Q: What does SCAN give for Ge3Si3N8 in Pm, No. 6 (+0.75% biaxial strain in the (001) plane)?
A: The calculated smallest valence-to-conduction band gap at the same k-point is 3.750 eV.

Task: estimate the HSE06@PBE result for Ba2YInSe5 in Cmc21.
Answer: calculated smallest valence-to-conduction band gap at the same k-point 2.005 eV
In the lab, Ba2YInSe5 (Cmc21) shows a band gap of 2.31 eV (powder, diffuse reflectance).

Q: What does DFT (LDA) give for H2PbCo2As2O10 in C2/m, No. 12 (remark: doubtful: the gap is so narrow that the bands may be crossed or inverted)?
A: The calculated smallest valence-to-conduction band gap at the same k-point is 0.253 eV.

Q: What does GLLB-SC give for GaIn3P4 in P-43m, No. 215 (+2.4% biaxial strain in the (111) plane)?
A: The calculated smallest valence-to-conduction band gap at the same k-point is 0.941 eV.
Experimentally, In0.75Ga0.25P (P63mc) has a band gap of 1.6 eV (nanostructure, 10 K, photoluminescence assigned to band-to-band emission).

Task: estimate the HSE06@PBE result for Ga2CS in P3m1, No. 156.
Answer: calculated smallest valence-to-conduction band gap at the same k-point 1.890 eV

Task: estimate the HSE06@PBE result for lithium bismuthate in R-3, No. 148.
Answer: calculated smallest valence-to-conduction band gap at the same k-point 2.765 eV
Experiment gives LiBiO3 (Pccn) an optical gap of 1.7 eV (diffuse reflectance).

Q: What does DFT (r2SCAN) give for spinel magnesium indate in Fd-3m, No. 227?
A: The calculated smallest valence-to-conduction band gap at the same k-point is 2.587 eV.

Q: What does HSE06@PBE give for CdMgF4 in Cmmm, No. 65 (+1% biaxial strain in the (001) plane, other dimensions held)?
A: The calculated smallest valence-to-conduction band gap at the same k-point is 6.451 eV.